Formula & Symmetry & Functional & Remark & ΔE_f [eV/atom] & expt. \\
\hline
Pd2P & Cmc2_1 & MACE-MPA-0 (machine-learned potential) & doubtful: it relaxed to a cell whose proportions differ from the given one's by over 8% & -0.42 & - \\
W2CoNi2Si4 & Imm2 & r²SCAN & - & -0.02 & - \\
Ti5InBi2 & I4/mcm & LDA & doubtful: it includes the strain energy of another functional's geometry & -0.24 & - \\
ZrPd3 & I4/mmm & r²SCAN & - & -0.80 & ZrPd3 (P63/mmc): formation enthalpy = -337.6 kJ/mol (powder, direct synthesis calorimetry) \\
ordered BaYSb0.75As0.25 & Amm2 & r²SCAN & - & -1.02 & - \\
Zr12Ag2ZnGa & Fm-3 & BLYP & doubtful: it includes the strain energy of another functional's geometry & -0.13 & - \\
Ba2LaRuS3O3 & Fmm2 & SevenNet-l3i5 (machine-learned potential) & - & -1.78 & - \\
MgCdZnTe3 & Imm2 & LDA & doubtful: it includes the strain energy of another functional's geometry & -0.50 & - \\
Ba2Sr2PbTe5 & Amm2 & HSE06 & - & -1.66 & - \\
Ag3AuHg4S4 & P-1 & GGA-PBEsol & doubtful: it relaxed to a cell whose proportions differ from the given one's by over 8% & -0.08 & - \\
Hf12Ir3Pt & Fm-3 & r²SCAN & - & -0.51 & - \\
CsCl-type MgTb & - & MS-PBEl & doubtful: it includes the strain energy of another functional's geometry & -0.03 & - \\
Ga4BP4Sb & R3m & r²SCAN & - & -0.18 & - \\
ordered In0.375Ga0.125Al0.5As & Pm & HSE06 & - & -0.49 & - \\
TaSn2S3Te3 & Cm & r2SCAN+D3(BJ) & - & -0.45 & - \\
Sc4IrNi2Cu & R-3m & LDA & doubtful: it includes the strain energy of another functional's geometry & -0.60 & - \\